With revPBE+D3(BJ), we obtain for MgCd3S2Se2 (Amm2) (+2.4% biaxial strain in the (010) plane, other dimensions held) an electron effective mass m* of 0.13 m_0. With PBE+D3(BJ), we obtain for CSi (P-6m2, no. 187) a DOS near EF (about ±0.2 eV) of 0.288 states/eV per atom, a mean magnitude of the group velocity on the Fermi surface of 10.68 10⁵ m/s and an energy relative to the P63/mmc phase of 643.1 meV atom⁻¹. With PBEsol, we obtain for Bi2RuFeO6 (R3) a magnetic moment per atom of 0.39 μ_B/atom. With PBE, we obtain for B6P (R-3m, no. 166) a calculated smallest valence-to-conduction band gap at the same k-point of 2.509 eV. With PBE+D3(BJ), we obtain for Mo2Se3Te (P3m1, no. 156) (+1.5% [0001] uniaxial strain) (remark: doubtful) an εs of 15.9. Calculations on O4TiV (Cmmm, no. 65) (+1.5% equibiaxial strain in (100)) with WC yield a magnetic moment per atom of 0.17 μ_B/atom. Calculations on SbAs (R3m) with r2SCAN (remark: without LO-TO splitting) yield a maximum zone-center phonon frequency (no LO-TO splitting) of 197 cm-1. With PBE, we obtain for RuNiSi4 (R-3m) a formation energy of -0.33 eV per atom. When Ti2CS (P63/mmc) at ambient pressure is measured, the volume is 12.49 Å³/atom (diffraction). With PBE, we obtain for Ti2CS (P63/mmc) (at 4 GPa) a cell volume per atom of 12.2 Å³/atom. With PBEsol, we obtain for InSe4V (P21/c, no. 14) (magnetic moments reversed on every other (001) plane) a DOS near EF (about ±0.4 eV) of 0.600 states/eV per atom, a maximum spin magnetic moment on a single atom of 1.062 μ_B and an energy difference E − EFM (reference initialized as FM) of 61.99 meV per V atom. With r2SCAN, we obtain for a 2D form of PtSe2 (both in-plane lattice constants changed by -1%) an IP of 5.95 eV. With PBE, we obtain for Li2ClF (P4/mmm) (+3% uniaxial strain along [100], other dimensions held) a ΔE vs. the undeformed cell of 2.309 meV atom⁻¹ and an applied uniaxial stress (σ > 0 for tension) of 2.228 GPa.